Calculated properties

Crystal	Symmetry	System	Method	Remark	Result	measured
GaSeCl	#31	-	HSE06+D3	-	calculated band gap 3.88 eV	-
AuLiSb	#194	-	GGA-PBEsol	-	magnetization M 0.00 μ_B/atom	-
NaLiMgAlBTe5	C2221	-	B3LYP	-	static dielectric constant ε0 8.0	-
calcium peroxide	#152	-	r2SCAN+rVV10	-	mass density 3.17 g/cm3; E_hull (compound itself excluded from the hull) 18 meV atom⁻¹; E_coh 4.85 eV/atom	CaO2 (I4/mmm): density 3.23 g/cm³
InBS2	I4/mcm	-	an independent-particle absorption spectrum (r2SCAN, shifted to HSE06's gap)	-	calculated absorption onset offset E_onset − Eg 1.40 eV; optical anisotropy Δn (589 nm) 0.820; real part of the complex refractive index at 589 nm 3.21	-
CdBiO3	#146	-	HSE	-	calculated band gap 1.81 eV	-
CdAg2SiTeS3	#8	-	PBEsol, with HSE06's band energies	-	hole transport relaxation time τh 16 fs; hole mobility along the highest-mobility axis (full matrix elements) 56 cm2/V·s; abs(S) at nh = 10¹⁸ cm⁻³ (same model) 510 μV/K; valence-band DOS mass m*_DOS based on HSE06 band energies 1.50 m_0; weighted hole mobility μ(m*_DOS/me)^(3/2) 59 cm2/V·s	-
Ba4CaCo2N4	P21/c	temperature: 300	Boltzmann equation in r2SCAN	without scattering by spins	direction-averaged lattice contribution to the thermal conductivity at 300 K from Boltzmann transport theory at the r2SCAN level 1.17 W m⁻¹ K⁻¹; smallest principal value of the lattice thermal conductivity tensor at 300 K from the Boltzmann transport equation with r²SCAN 1.01 W m⁻¹ K⁻¹; max-to-min anisotropy ratio of the phonon thermal conductivity at 300 K from r²SCAN BTE calculations 1.37	-
AlSi2S	#164	-	r2SCAN+D4	-	atomic volume 21.1 A^3/atom	-
Al2MnSb2Te	#156	-	HSE	-	calculated minimum direct band gap 1.32 eV	-
CdTe2	#205	-	r2SCAN+rVV10	-	E_form -0.30 eV/atom	-
Na5Sb	#59	-	r²SCAN	-	magnetization M 0.00 μ_B/atom	-
potassium aurate	#47	temperature: 300	HSE	-	lattice thermal conductivity along the most conductive direction at 300 K from the Boltzmann transport equation with HSE06 26.33 W m⁻¹ K⁻¹; average lattice thermal conductivity without isotope scattering at 300 K from the Boltzmann transport equation using HSE06 9.92 W m⁻¹ K⁻¹; τ_4ph⁻¹/τ_tot⁻¹ for heat-carrying phonons at T = 300 K (HSE06, Boltzmann equation) 19.5 %; phonon mean free path at 50% cumulative lattice thermal conductivity at 300 K (BTE, HSE06) 16.1 nm; lattice thermal conductivity κa at 300 K (Boltzmann transport, HSE06 hybrid functional) 1.54 W m⁻¹ K⁻¹; HSE06 phonon thermal conductivity in the b direction at 300 K from Boltzmann transport theory 1.78 W m⁻¹ K⁻¹	-
Y3Te5	#47	-	r2SCAN+rVV10	-	magnetization M 0.00 μ_B/atom	-
AlBeCdCuTe4	#82	temperature: 300	r2SCAN+rVV10	-	c-axis lattice thermal conductivity at 300 K from the Boltzmann transport equation with r2SCAN 7.07 W m⁻¹ K⁻¹	-
Ca2CuNi2V3O12	Iba2	-	r2SCAN+U	-	mass density 4.27 g/cm3; E_hull (compound itself excluded from the hull) 16 meV atom⁻¹	-
CoHf3	#63	-	r²SCAN	-	current spin polarization P (majority minus minority) 0.00 %; ωp,min over all directions 1.57 eV; ħω_p (largest principal component) 2.50 eV; resistivity × mean free path (ρλ) 21.1 10⁻¹⁶ Ω m²; best-axis ρλ product 16.1 10⁻¹⁶ Ω m²; ρ × λ (worst-case axis) 34.0 10⁻¹⁶ Ω m²	-
ZnCo	#123	(1 1 0) surface	r²SCAN	-	work function φ 4.36 eV	-
tetrafluorophosphorane	#63	-	r2SCAN+rVV10	-	E_form -2.27 eV/atom	-
delafossite RhCuO2	-	-	HSE	-	calculated minimum direct band gap 3.04 eV; mass density 7.07 g/cm3; E_hull (compound itself excluded from the hull) -79 meV atom⁻¹	-
ZrAl3ZnN5	#186	-	r²SCAN	-	magnetization M 0.00 μ_B/atom	-
Cu3Pd2	#12	-	r²SCAN	-	minimum over directions of the r2SCAN phonon-limited resistivity ρ at 300 K 2.17 micro-ohm cm	-
n = 2 Ruddlesden–Popper Ti2Sr3O7	-	-	r²SCAN	-	calculated band gap 2.35 eV	band gap 3.2 eV (layered perovskite)
CrPdF6	#2	-	r2SCAN+U	-	mass density 4.72 g/cm3; E_hull (compound itself excluded from the hull) 42 meV atom⁻¹	-
Sn2ZnCdCu4S8	#111	-	HSE	-	calculated band gap 1.14 eV	-
Ga2Te5	I4/m	temperature: 600, bands: hse06, carriers: holes, doping: 19	AMSET without the carriers' screening of phonons (r2SCAN's bands fitted to HSE06's, with spin-orbit coupling)	-	relative contribution of polar optical phonons to hole scattering in the pure crystal at 600 K 87 %; intrinsic hole–polar-phonon scattering rate at 600 K 124.7 per ps; S (AMSET, p = 10¹⁹ cm⁻³, T = 600 K) 482 μV/K	-
GaHg2LiSe4	#121	-	HSE06+D3	-	calculated minimum direct band gap 1.47 eV; calculated Eg^SOC 1.35 eV; mass density 6.59 g/cm3; E_hull (compound itself excluded from the hull) 6 meV atom⁻¹	-
PrPaNi2In	Cmmm	-	r²SCAN	-	shear modulus μ 35 GPa; Young's modulus (Y) 95 GPa	-
Fe2F7	#74	temperature: 300	Boltzmann equation in r2SCAN+U	without scattering by spins	r2SCAN+U direction-averaged lattice thermal conductivity κL at 300 K 1.78 W m⁻¹ K⁻¹; lattice thermal conductivity along the least conductive direction at 300 K (BTE, r2SCAN+U) 0.79 W m⁻¹ K⁻¹; ratio of maximum to minimum directional lattice thermal conductivity at 300 K from the Boltzmann transport equation with r2SCAN+U 3.37	-
yttrium borate	#167	-	r2SCANh	-	calculated band gap 6.78 eV	-
rutile germanium dioxide	-	-	r2SCAN+rVV10	-	E_form -1.90 eV/atom	formation enthalpy -580 kJ/mol (α, tetragonal)
CuGaO2	I-4m2	-	r2SCAN+U	-	atomic volume 13.5 A^3/atom	CuGaO2 (R-3m): volume 11.32 Å³/atom (diffraction)